How well do first-principles methods describe zinc-blende HgTe?

Cohesive energy: calculated: the RPA on formation and cohesion (on r²SCAN's orbitals) 1.47 eV/atom; DFT (r2SCAN) 1.57 eV/atom; r²SCAN+rVV10 1.78 eV/atom; DFT (PBE) 1.47 eV/atom | lab: 71.7 kcal/mol, or 1.55 eV per atom; 1.6 eV per atom (298 K)
Lattice thermal conductivity at 300 K: calculated: DFT (PBEsol) 2.266 W/(m K); DFT (r2SCAN) 1.274 W/(m K); PET-MAD-S 1.6+D3(BJ) (machine-learned potential) 1.244 W/(m K) | lab: 0.02 W/(cm K), or 2 W/(m K) (thermal conductivity); 2.5 W/(m K) (thermal conductivity, 300 K)
Lattice constant a: calculated: vdW-DF2 6.897 Å; PBE0 6.557 Å; LAK 6.718 Å; DFT (PBE) 6.656 Å; HSE06+D3 6.448 Å; OFR2 6.516 Å; DFT (PBEsol) 6.517 Å; DFT-LDA 6.431 Å; DFT (r2SCAN) 6.578 Å; SCAN 6.489 Å; r²SCAN0 6.519 Å; vdW-DF-cx 6.538 Å; hybrid DFT (HSE06) 6.564 Å; RPBE 6.756 Å | lab: 6.46 Å (coloradoite, cubic); 6.458 Å (298 K); 6.45 Å (cF8); 6.43 Å (zincblende, 298 K)
Grüneisen parameter at 300 K: calculated: DFT (PBEsol) 0.598; DFT (r2SCAN) 0.72 | lab: -1.2 (limit T to 0 K, from thermal data); 0.46 (high-temperature value, thermal expansion)
Melting point: calculated: DFT (r2SCAN) 805.5 K | lab: 670 °C, or 943 K (coloradoite); 665 °C, or 938 K (differential thermal analysis); 660 °C, or 933 K; 667 °C, or 940 K
Thermal expansion at 300 K: calculated: DFT (PBEsol) 5.572 10⁻⁶/K | lab: 4 10⁻⁶/K (zincblende, 300 K)
Young's modulus: calculated: vdW-DF-cx 33.3 GPa; DFT (r2SCAN) 37 GPa; MS2 38.6 GPa; DFT-LDA 40.72 GPa; PET-MAD-S 1.6+D3(BJ) (machine-learned potential) 23.9 GPa; revPBE+D3 30.7 GPa; DFT (PBEsol) 38.01 GPa; PET-OMat-S+D3(BJ) (machine-learned potential) 42.47 GPa; WC 37.17 GPa; PBE0 41.9 GPa; DFT (PBE) 34.73 GPa; r²SCAN+D3 36.8 GPa; HSE06+D3 40.5 GPa; r²SCANh 39.7 GPa | lab: 39.4 GPa (290 K, Hill average from single-crystal stiffnesses)
Shear modulus: calculated: DFT (PBE) 13.04 GPa; hybrid DFT (HSE06) 15.6 GPa; HSE06+D3 14.9 GPa; MS2 14.3 GPa; r²SCAN+D4 13.7 GPa; r²SCANh 14.8 GPa; DFT (r2SCAN) 13.78 GPa; DFT-LDA 14.99 GPa; LAK 13.2 GPa; PBE0 15.7 GPa; DFT (PBEsol) 14.08 GPa; SevenNet-0+D3(BJ) (machine-learned potential) 6.5 GPa; SevenNet-l3i5 (machine-learned potential) 12.03 GPa; PET-OMAD-S (machine-learned potential) 8.7 GPa | lab: 14.6 GPa (290 K, Hill average from single-crystal stiffnesses); 14.7 GPa
Band gap: calculated: PBEsol+D3(BJ) 0.00 eV; vdW-DF3-opt1 0.00 eV; mBJ 0.00 eV; MGGAC 0.44 eV; PBE+D3(BJ) 0.00 eV; MN12-SX 0.00 eV; hybrid DFT (HSE06) 0.00 eV; DFT (PBEsol) 0.00 eV; DFT (r2SCAN) 0.00 eV; PBEsol0 0.50 eV; DFT (PBE) 0.00 eV; vdW-DF3-opt2 0.00 eV; vdW-DF2 0.00 eV; TASK 0.00 eV | lab: 0 eV (a semimetal, at an unstated temperature)
Volume: calculated: PBEsol+D3(BJ)-ATM 33.36 Å³/atom; r²SCAN0 34.63 Å³/atom; PBE0 35.25 Å³/atom; DFT-LDA 33.6 Å³/atom; DFT (r2SCAN) 35.53 Å³/atom; r²SCAN+D3(BJ)+SOC 34.48 Å³/atom; DFT (PBEsol) 34.6 Å³/atom; hybrid DFT (HSE06) 35.43 Å³/atom; OFR2 34.58 Å³/atom; vdW-DF3-opt2 35.57 Å³/atom; TM 34.77 Å³/atom; DFT (PBE) 36.86 Å³/atom; r²SCAN+D3(BJ) 34.91 Å³/atom; r²SCAN+SOC 35.39 Å³/atom | lab: 34.01 Å³/atom (diffraction); 33.85 Å³/atom (diffraction)